When CdI2-type platinum diselenide (+2% biaxial strain in the (0001) plane) is calculated with vdW-DF-cx, the atomic volume is 20.9 Å³/atom. Experiment gives unstrained PtSe2 (P-3m1) a volume of 20.18 Å³/atom (diffraction).

We ran DFT-LDA on AuAgSn2 [Imm2] and found that its atomic volume is 21.7 Å³/atom.

When CdHg5Se6 [C2] is calculated with DFT-LDA (remark: doubtful: it relaxed to a cell whose proportions differ from the given one's by over 8%), the atomic volume is 23.6 Å³/atom.

We ran r²SCAN on TiWCo4 [F-43m] (+2.25% biaxial strain in the (111) plane) (remark: doubtful) and found that its atomic volume is 12.6 Å³/atom.

When gamma-Nb4N3 [I4/mmm] is calculated with GGA-PBEsol, the atomic volume is 11.6 Å³/atom.

We ran PET-OMat-S (machine-learned potential) on BaMgTe2O7 [Ama2] (-1.5% uniaxial strain along [100]) and found that its atomic volume is 14.7 Å³/atom. In experiments on unstrained BaMgTe2O7 (Ama2), the volume is 14.04 Å³/atom (296 K, diffraction).

When ordered Mg0.5Zn0.5O [Cm] (+1% biaxial strain in the (010) plane) is calculated with MACE-MPA-0 (machine-learned potential), the atomic volume is 12.4 Å³/atom.

We ran PBE+D3(BJ) on ReWS2Se2 [P-6m2] and found that its atomic volume is 18.2 Å³/atom.

When CdHgSSe [Pmm2] (+1.2% biaxial strain in the (001) plane) is calculated with r²SCAN, the atomic volume is 27.7 Å³/atom.

We ran r2SCAN+D4 on ordered CdS0.5Se0.5 [P4/mmm] (+0.8% uniaxial strain along [001]) and found that its atomic volume is 21.5 Å³/atom.

We ran MACE-MPA-0+D3(BJ) (machine-learned potential) on PbSiCl6 [C2] and found that its atomic volume is 29.1 Å³/atom.

When rock-salt tin(II) telluride [Fm-3m] is calculated with r²SCAN, the atomic volume is 32.3 Å³/atom. Experimentally, SnTe (Fm-3m) has a volume of 31.55 Å³/atom (diffraction).

When ilmenite-type sodium niobium oxide is calculated with CHGNet 0.3.0 (machine-learned potential), the atomic volume is 13.6 Å³/atom. As measured, it has a volume of 12.83 Å³/atom (diffraction).

We ran r²SCAN on BaSr2Sn3O9 [P4/mmm] (+3% biaxial strain in the (001) plane) and found that its atomic volume is 14.3 Å³/atom.

When Ni3CuIn2 [P-6m2] (at 12 GPa) is calculated with GGA-PBEsol, the atomic volume is 12.8 Å³/atom.

When BaZn2Ga2 [P4/nmm] is calculated with GGA-PBE, the atomic volume is 22.7 Å³/atom.

We ran rVV10 on Pt2Si3C3Sn2 [P3m1] (-1.2% biaxial strain in the (11-20) plane) and found that its atomic volume is 15.3 Å³/atom.

When NiAs-type molybdenum mononitride is calculated with PBE+D3(BJ), the atomic volume is 9.9 Å³/atom. Measurements on MoN (P63mc) find a volume of 10.01 Å³/atom (diffraction).

When NiInSn [Amm2] is calculated with PET-OMat-S (machine-learned potential), the atomic volume is 20.0 Å³/atom.

When SnGeSi2O8 [C2] (-1.5% biaxial strain in the (001) plane) is calculated with rigid-ion Morse (force field), the atomic volume is 18.6 Å³/atom.

We ran GGA-PBEsol on Pb2O3 [Cmcm] and found that its atomic volume is 15.1 Å³/atom. In experiments on Pb2O3 (P21/c), the volume is 15.28 Å³/atom (diffraction).

We ran GGA-PBE on platinum monogermanide [F-43m] and found that its atomic volume is 22.3 Å³/atom. Experimentally, PtGe (Pnma) has a volume of 16.14 Å³/atom (diffraction).

We ran rev-vdW-DF2 on ordered Ge0.75Si0.25 [R-3m] (+3% biaxial strain in the (0001) plane) and found that its atomic volume is 24.2 Å³/atom.

When GaAlP2 [P3m1] (at 10 GPa) is calculated with DFT-LDA, the atomic volume is 18.0 Å³/atom.

We ran GGA-PBEsol on delta-titanium dihydride [Fm-3m] and found that its atomic volume is 7.0 Å³/atom. Measurements on it find a volume of 7.42 Å³/atom (diffraction).

When K4HgAs2 [R-3m] is calculated with GGA-PBEsol, the atomic volume is 37.3 Å³/atom. When it is measured, the volume is 37.93 Å³/atom (diffraction).

When TiN2S6 [Fdd2] is calculated with GGA-PBEsol, the atomic volume is 29.4 Å³/atom.

We ran MACE-MPA-0 (machine-learned potential) on calcium ruthenium trioxide [Imma] and found that its atomic volume is 11.8 Å³/atom. Measurements on CaRuO3 (Pnma) find a volume of 11.29 Å³/atom (diffraction).

When WMo2N3 [Cmc21] (+0.75% biaxial strain in the (001) plane) is calculated with r²SCAN, the atomic volume is 10.1 Å³/atom.

We ran GGA-PBEsol on GeCSe4 [C2/m] (at 1.5 GPa) and found that its atomic volume is 23.7 Å³/atom.

When hafnium ditelluride [P-3m1] is calculated with r2SCAN+rVV10, the atomic volume is 30.9 Å³/atom.

When MgGeN2 [P3m1] (-1.5% biaxial strain in the (0001) plane) is calculated with MACE-MPA-0+D3(BJ) (machine-learned potential), the atomic volume is 11.9 Å³/atom.